DFT results

LDA run on Co6BGe2 (P-62m) finished: density of states within about 0.4 eV of the Fermi level = 1.259 states/eV per atom, spin polarisation near the Fermi level = -48.32 %, largest spin moment on one atom = 0.948 μB
optB88-vdW run on YPt2Ge2 (Cmme), Pb_Ge defect (4-fold site), 1 of 12 replaced finished: density of states within about 0.4 eV of the Fermi level = 0.497 states/eV per atom
BEEF-vdW run on TaCo3 (I4/mmm), (100) surface, 5.4 Å thick film finished: work function = 4.65 eV
optB88-vdW run on TaNb2C3 (P4/nmm), (100) surface, 4.7 Å thick film finished: density of states within about 0.2 eV of the Fermi level = 0.648 states/eV per atom
r²SCAN run on Ir6SnGe2B6 (Fmmm) finished: volume = 12.2 Å³/atom
r²SCAN run on ordered YPt2In0.5Ga0.5 (P-3m1), (10-10) surface, 11.5 Å thick film finished: surface energy = 1.71 J/m2
HISS run on Pb2Sn2S3Se (R-3m) finished: calculated smallest direct gap = 0.365 eV
PBEsol+D3(BJ) run on BaCdP2O7 (P-1), Cs substituting for Ba, 1 in 4 finished: calculated widest gap near the Fermi level = 3.706 eV, calculated gap between filled and empty levels = 0.000 eV
LDA run on La6In2N (Fm-3m) (remark: doubtful: it includes the strain energy of another functional's geometry) finished: energy of formation = -0.62 eV/atom
GGA-PBEsol run on Y8InSn5 (I-4), V_Y^{0} defect (site 1 of 2), cell size N_atoms = 28 (remark: doubtful: the average over energy may be far from the value at the Fermi level itself, and can even change the other way) finished: density of states within about 0.4 eV of the Fermi level = 0.687 states/eV per atom
MACE-MPA-0 (machine-learned potential) run on Sn3Ge3Se2Te4 (P1), V_Te^{0} defect (site 3 of 4), 24-atom cell, chemical potentials of the pure elements (remark: doubtful: it includes the strain energy of another functional's geometry) finished: defect formation energy = 1.80 eV
HSE run on ordered Rb0.5Na0.5PbAs (P3m1), (11-20) surface, 6.4 Å thick film finished: calculated smallest direct gap = 0.746 eV
HSE run on silicon carbide (Cm), P_Si defect (site 7 of 7), 14.3% P doping finished: density of states within about 0.4 eV of the Fermi level = 0.061 states/eV per atom
HISS run on SiSe (Cmc21), sheet, 1 layer finished: calculated band gap = 1.57 eV
r2SCAN+rVV10 run on ordered WTe1.75S0.25 (Pm) finished: calculated band gap = 0.00 eV
GAM run on AgZn4 (I4/mmm) finished: density of states within about 0.2 eV of the Fermi level = 0.249 states/eV per atom
SOGGA11 run on La2Cu2P3 (P-1), Sb_P defect (8-fold site), 1 of 12 replaced finished: density of states within about 0.4 eV of the Fermi level = 0.169 states/eV per atom
MACE-MPA-0 (machine-learned potential) run on B4PAs2Sb (Pmm2), As_Sb^{0} defect, 32-atom cell, chemical potentials of the pure elements finished: defect formation energy = -0.87 eV
HSE run on Fr2Na3Br5 (C2/m) finished: volume = 36.9 Å³/atom
GAM run on ScNiSi3 (Cmmm), neutral Sc interstitial, 50-atom cell finished: density of states within about 0.4 eV of the Fermi level = 0.235 states/eV per atom
TASK run on LiScAuAl (F-43m), (110) surface, 6.8 Å thick film finished: work function = 2.84 eV
PET-OMat-S (machine-learned potential) run on SrMo2Si2C (P4/mmm), V_Si^{0} defect, 24-atom cell, chemical potentials of the pure elements finished: defect formation energy = 1.62 eV
vdW-DF run on Rh2Pt7 (P-31m), Ni_Pt defect (next to 6 Pt and 6 Rh), 1 of 21 replaced (remark: doubtful: it includes the strain energy of another functional's geometry) finished: substitution energy = -0.30 eV
rVV10 run on B1 uranium arsenide finished: net moment = 1.29 μB/atom
HSE run on Rb2ThPbS4 (P2/m), Sr_Pb defect, 1 of 4 replaced finished: calculated widest gap near the Fermi level = 2.716 eV, calculated gap between filled and empty levels = 2.716 eV
GGA-PBEsol run on radium oxide (P63/mmc) finished: volume = 21.9 Å³/atom
HSE06+D3(BJ) run on ordered GaTe0.5Se0.5 (C2/m), isolated sheet, layer count 3 finished: calculated smallest direct gap = 1.584 eV, hole mass (harmonic mean over directions) = 2.849 m_e; vs experiment: GaTe0.5Se0.5 (alloy, monoclinic, C2/m): band gap = 1.8 eV (nanostructure, photoluminescence)
LDA run on YLuBiSbO8 (C2) (remark: doubtful: it includes the strain energy of another functional's geometry) finished: energy of mixing from YLuBi2O8 and YLuSb2O8 in the C2 structure = 6.179 meV/atom
r²SCAN run on IrAlO4 (Cmmm), (100) surface, 6.2 Å thick film (remark: doubtful) finished: mean distance to the nearest neighbour = 1.842 Å
GGA-PBEsol run on magnesium germanium phosphide (I-42d), Zr_Mg defect, 1 of 10 replaced finished: net spin moment of the cell = 2 μB, largest spin moment on one atom = 0.586 μB
EAM (force field) run on Co2NiAg (P4mm) (remark: without LO-TO splitting) finished: top optical phonon = 278 cm-1
GGA-PBEsol run on K3BAs2 (C2/c), (110) surface, 6.3 Å thick film finished: surface energy = 0.24 J/m2